Simulation summary

| formula | space group | system | theory | remark | result | measured |
|---|---|---|---|---|---|---|
| SnSi5C6 | #5 | P = 10 GPa | PBEsol | - | average electron effective mass 0.29 m₀ | - |
| YRh2Si2 | #139 | P = 4 GPa | PBEsol | - | minimum optical phonon frequency ω_min at the Γ point (imaginary modes negative) 145.7 cm⁻¹ | - |
| zinc-blende GaN | #216 | - | GFN1-xTB (tight binding) | - | B0 97 GPa | GaN (wurtzite, P63mc): bulk modulus 210 GPa (Brillouin scattering) |
| CaCl2-type PtO2 | - | (001)-plane biaxial strain: +2.4%, cell clamped out of plane | PBE | - | energy relative to the unstrained structure 15.58 meV atom⁻¹; average in-plane stress (tensile positive) 9.340 GPa | - |
| MoWP2Cl2 | P-6m2 | on the lattice of MoWP2Br2 | rVV10 | - | density of states within about 0.2 eV of the Fermi energy 0.980 states/eV per atom | - |
| TiO2 | #180 | -2% biaxial strain parallel to (10-10) | Buckingham (force field) | - | energy relative to the unstrained structure 3.095 meV atom⁻¹; average in-plane stress (tensile positive) -1.137 GPa | - |
| LaAgPb5 | #123 | +1.5% biaxial strain parallel to (001) | PBEsol+SOC | - | calculated band gap 0.00 eV | - |
| GaAl2P3 | P3m1 | - | HSE06@PBE | - | calculated Eg (direct) 2.981 eV | - |
| BaMnWSiO6 | #216 | - | CHGNet 0.3.0 (machine-learned potential) | - | cell volume per atom 13.5 Å³ per atom | - |
| 2H-MoTe2 | #194 | uniaxial [1-100] strain of +3.6% | rVV10 | without LO-TO splitting | highest optical phonon frequency at Γ 270 cm⁻¹ | unstrained MoTe2 (P63/mmc): highest zone-centre phonon 290 cm⁻¹ (micro-Raman) |
| Mn2NCl | #156 | - | AM05 | - | cell volume per atom 12.5 Å³ per atom | - |
| CsTlCl3 | Fm-3m | -3% biaxial strain in the (001) plane | PBE | - | direction-averaged hole mass mh (harmonic mean) 0.509 m₀ | - |
| WO3 | Pm-3m | - | PET-OMAD-S (machine-learned potential) | - | cell volume per atom 13.8 Å³ per atom | WO3 (P21/c): volume 13.24 Å³/atom (diffraction) |
| In3GaAlSb5 | #8 | +3% biaxial strain parallel to (100) | PBE | - | energy relative to the unstrained structure 14.01 meV atom⁻¹; average in-plane stress (tensile positive) 2.166 GPa | - |
| TiAgCoAl | #47 | - | PBEsol | - | formation energy per atom -0.15 eV atom⁻¹ | - |
| ScCu2GaO4 | #164 | (0001)-plane biaxial strain: +3%, cell clamped out of plane | PBEsol | - | average electron effective mass 0.45 m₀ | - |
| Hf2TiVN4 | #65 | - | PBEsol | - | net spin moment 0.11 μB/atom | - |
| BaFe2TiO6 | #146 | - | revPBE | - | max. atomic spin moment ms 3.664 μB | - |
| MgZnO2 | #156 | - | GW (G0W0 from PBE) | - | calculated Eg (direct) 3.415 eV | MgZnO2 (alloy, P63mc): band gap 4.5 eV (film) |
| ZnSnAs2 | R3m | - | LDA | - | B0 60 GPa | - |
| Pb5STe4 | #12 | - | LDA | - | cell volume per atom 30.3 Å³ per atom | - |
| VW3Ge2Si6 | Cm | +2% biaxial strain in the (100) plane | PBEsol | - | a 7.836 Å; cell parameter along the b axis 4.635 Å; unit cell dimension c 9.267 Å; mass density 9.041 g cm⁻³; ⟨dNN⟩ 2.590 Å; shortest Ge nearest-neighbour distance 2.569 Å | - |
| Al2PAs | #115 | - | GLLB-SC | - | calculated Eg (direct) 2.511 eV | - |
| Hf3TiW8 | R3m | +1.6% uniaxial strain along [0001], other dimensions held | PET-OMat-S (machine-learned potential) | - | energy relative to the unstrained structure 4.898 meV atom⁻¹; σ (uniaxial, tension positive) 5.317 GPa | - |
| Ti3Nb3Al2C4 | #156 | +1% biaxial strain parallel to (0001) | PBEsol | - | cell volume per atom 12.9 Å³ per atom | - |
| CoAg | #156 | -0.5% biaxial strain parallel to (0001) | LDA | - | net spin moment 0.81 μB/atom | - |
| w-AlN | - | - | HSE06@PBE | - | calculated band gap 5.73 eV | band gap 6.2 eV (2H, 300 K) |
| WS3 | #221 | +1.2% biaxial strain parallel to (111) | GFN1-xTB (tight binding) | - | minimum optical phonon frequency ω_min at the Γ point (imaginary modes negative) 71.68 cm⁻¹ | - |
| In2GaAlO6 | #146 | - | PBE | - | formation energy per atom -1.94 eV atom⁻¹ | - |
| SiGe | #1 | P = 10 GPa | r2SCAN | - | cell volume per atom 17.6 Å³ per atom | - |
| Mo2AsP | #187 | keeping the Ta2AsP lattice | r2SCAN | - | density of states within about 0.2 eV of the Fermi energy 0.465 states/eV per atom; mean Fermi speed 5.351 10⁵ m/s | - |
| Li4AgI5 | #139 | - | r2SCAN | - | average electron effective mass 0.76 m₀ | - |